Calculated properties

cubic MgO in Fm-3m, cubic, +1.6% (111) biaxial strain; DFT (PBE); static dielectric constant ε0: 11.7 [lab value: unstrained MgO (Fm-3m): static permittivity 9.65]
trigonal TiRu6Ge3Si3 in P3m1, trigonal; DFT (PBE); near-Fermi-level density of states (DOS, window half-width ≈ 0.4 eV): 0.860 states/eV per atom; spin polarisation in the vicinity of the Fermi level: -4.24 %; maximum local spin moment: 0.609 μB
CsInZr2O6 in P4/mmm; DFT (PBE); ΔEf: -2.35 eV/atom
3R-MoS2 in R3m, rhombohedral; DFT-LDA; average electron effective mass: 0.58 m0 [lab value: MoS2 (P63/mmc): electron mass 0.85 m_e (approximate, electron-doped surface layer, density of order 1e13 cm-2, ARPES)]
cubic Cu2Se in Pn-3m, cubic; r2SCAN meta-GGA; average electron effective mass: 0.35 m0
hexagonal Na2Hg2CTe in P-6m2, hexagonal, keeping the Na2Hg2CSe lattice; PW91 (remark: doubtful: it relaxed to a cell whose proportions differ from the given one's by over 8%); near-Fermi-level density of states (DOS, window half-width ≈ 0.2 eV): 0.307 states/eV per atom
orthorhombic Pb3ZrTi2O9 in Cmmm, orthorhombic, at p = 3 GPa; r2SCAN meta-GGA; lattice parameter a: 5.647 angstrom; length of lattice vector b: 16.92 angstrom; lattice parameter c: 4.016 angstrom; density: 8.244 g/cc; average distance from each atom to its closest neighbor: 2.089 angstrom; shortest Pb–neighbor distance in the first coordination shell: 2.533 angstrom
orthorhombic Pb3S2Se in Immm, orthorhombic; optB88-vdW; V/N: 28.6 Å³ per atom
CuAl3 in C2/m; DFT (PBE); density: 3.957 g/cc; average distance from each atom to its closest neighbor: 2.694 angstrom; lattice parameter a: 9.169 angstrom; length of lattice vector b: 2.802 angstrom; lattice parameter c: 4.810 angstrom; interaxial angle β in the conventional cell: 101.0 °
orthorhombic TiTaNi2Al4 in Pmm2, orthorhombic, shear strain of +2.25% between the [001] and [010] directions; DFT (PBEsol); DOS at the Fermi level: 0.658 states/eV per atom; energy difference ΔE with respect to the unstrained lattice: 0.580 meV atom⁻¹; shear stress τ: 0.598 GPa
monoclinic Ta3VO10 in Pm, monoclinic; HSE06 hybrid DFT; calculated band gap: 2.96 eV
tetragonal ZrAl8 in I4/mmm, tetragonal; DFT (PBE); near-Fermi-level density of states (DOS, window half-width ≈ 0.2 eV): 0.512 states/eV per atom
trigonal ordered WS1.25Se0.75 in P3m1, trigonal, -1% (0001) biaxial strain; PBE+D3(BJ); directionally averaged hole effective mass (harmonic mean): 0.906 m0; energy difference ΔE with respect to the unstrained lattice: 3.589 meV atom⁻¹; mean in-plane stress σ∥ (positive = tensile): -2.946 GPa
trigonal TiSi3C4 in P3m1, trigonal; GFN1-xTB (tight binding); V/N: 11.3 Å³ per atom
rhombohedral ScAlO3 in R32, rhombohedral, R3 ordering, 43% unlike pairs; rigid-ion Morse (force field); V/N: 10.1 Å³ per atom [lab value: ScAlO3 (Pnma): volume 9.30 Å³/atom (283 K, diffraction)]
trigonal NiAgCu2 in P-3m1, trigonal; EAM (force field); bulk modulus K: 116 GPa